Computed values

crystal	space group	method	volume [Å³/atom]	experiment
LaGe	Cmcm	r2SCAN meta-GGA	26.9	volume = 26.46 Å³/atom (diffraction)
Zr2Ir	I4/mcm	r2SCAN meta-GGA	20.4	-